Computed values

B3LYP predicts that monoclinic BiSrO3 (space group P21/c) (applied [100]–[010] shear of +2.25%) has a calculated direct gap Eg,dir of 2.635 eV.
DFT (r2SCAN) predicts that monoclinic Ba2Ca2Zn2AsPBi2 (space group Cm) has a calculated direct gap Eg,dir of 0.565 eV.
DFT (r2SCAN) gives MgHg2ZnTe4 (space group P3m1) a calculated direct gap Eg,dir of 0.543 eV.
DFT (LDA) gives rhombohedral Li2HCl (space group R-3m) ((0001) biaxial strain, ε = +3%) a calculated direct gap Eg,dir of 3.681 eV.
hybrid DFT (HSE06) predicts that tetragonal CaSr4O5 (space group I4/m) has a calculated direct gap Eg,dir of 4.976 eV.
revM06 predicts that monoclinic POF (space group P21) (uniaxial strain ∥ [001]: +1.2%) has a calculated direct gap Eg,dir of 7.365 eV.
vdW-DF predicts that C7H5IO2 (space group P21) (at 1.5 GPa) has a calculated direct gap Eg,dir of 2.051 eV.
PBE0 predicts that trigonal HgCd2MgTe4 (space group P3m1) has a calculated direct gap Eg,dir of 1.769 eV.
HISS predicts that monoclinic C14H18Ag2Cl4N2 (space group C2/m) has a calculated direct gap Eg,dir of 1.912 eV.
DD-RSH-CAM gives Cs3TlF6 (space group I4/mmm) a calculated direct gap Eg,dir of 9.302 eV and a median optical transition energy of 18.55 eV.
hybrid DFT (HSE06) gives trigonal Mg2Pb4Se5Te (space group P-3m1) a calculated direct gap Eg,dir of 0.894 eV and an orientationally averaged effective hole mass (harmonic average) of 0.166 m_e.
WC gives cubic SnOs2Zr (space group Fm-3m) a calculated direct gap Eg,dir of 0.408 eV.
r2SCANh gives monoclinic Tl4C2SeS5 (space group C2) a calculated direct gap Eg,dir of 2.560 eV.
HLE17 predicts that Cs6TaNbSe8 (space group P-43m) has a calculated direct gap Eg,dir of 2.372 eV.
hybrid DFT (HSE06) predicts that hexagonal CaBaNH (space group P63mc) has a calculated direct gap Eg,dir of 2.785 eV and a median optical transition energy of 5.689 eV.
DFT (r2SCAN) gives monoclinic Rb4HClBr2 (space group P2/m) a calculated direct gap Eg,dir of 4.192 eV.
hybrid DFT (HSE06) predicts that Pb4Sn2SeTe5 (space group P3m1) has a calculated direct gap Eg,dir of 0.667 eV.
HSE06+D3(BJ) gives C5H7N3O3 (space group P21/c) (at 2 GPa) a calculated direct gap Eg,dir of 3.129 eV.
hybrid DFT (HSE06) gives trigonal NaGeBiTe3 (space group P3m1) (uniaxial strain ∥ [0001]: +2%) a calculated direct gap Eg,dir of 1.603 eV, an orientationally averaged effective hole mass (harmonic average) of 0.430 m_e, a strain energy per atom of 1.385 meV atom⁻¹ and a longitudinal stress in uniaxial tension (+) or compression (−) of 0.744 GPa.
TPSS predicts that CaO6Br2 (space group C2/c) has a calculated direct gap Eg,dir of 4.162 eV.
RS-DDH predicts that rhombohedral TaAuBr6 (space group R-3) (at 2 GPa) has a calculated direct gap Eg,dir of 1.558 eV.
hybrid DFT (HSE06) gives tetragonal Al5As4Sb (space group I-4) (uniaxial strain ∥ [001]: +1.5%) a calculated direct gap Eg,dir of 2.323 eV, an orientationally averaged effective hole mass (harmonic average) of 0.256 m_e, a strain energy per atom of 1.297 meV atom⁻¹ and a longitudinal stress in uniaxial tension (+) or compression (−) of 1.183 GPa.
HSE12 predicts that hexagonal ScSeF (space group P63mc) has a calculated direct gap Eg,dir of 3.335 eV.
When unstrained Ta2O5 (Amm2) is measured, the band gap is 4.0 eV (powder, diffuse reflectance). hybrid DFT (HSE06) gives Ta2O5 (space group C2/m) (-2.4% uniaxial strain along [100]) a calculated direct gap Eg,dir of 4.713 eV.
hybrid DFT (HSE06) predicts that orthorhombic La4SSe5 (space group Immm) has a calculated direct gap Eg,dir of 1.476 eV.
B3LYP gives triclinic C6H2B2Cl2S4 (space group P-1) (at 2 GPa) a calculated direct gap Eg,dir of 4.132 eV.
AM05 gives tetragonal RbCsBrI (space group P4/mmm) a calculated direct gap Eg,dir of 4.035 eV.
B1WC gives Zn2OS (space group Pmmn) a calculated direct gap Eg,dir of 2.565 eV.
HSE06@PBE predicts that TeBr (space group C2/m) (+2.25% shear strain between [010] and [100]) has a calculated direct gap Eg,dir of 1.544 eV.
HSE06@PBE gives rhombohedral NbLi7O6 (space group R3) ((11-20) biaxial strain, ε = +2%) a calculated direct gap Eg,dir of 5.967 eV.
DFT (LDA) gives triclinic C6H16Al2Cl4N2 (space group P-1) (uniaxial strain ∥ [010]: +0.5%) a calculated direct gap Eg,dir of 5.705 eV.
GW (G₀W₀@r2SCAN) gives rhombohedral AlIn6Sb7 (space group R3m) a calculated direct gap Eg,dir of 0.502 eV.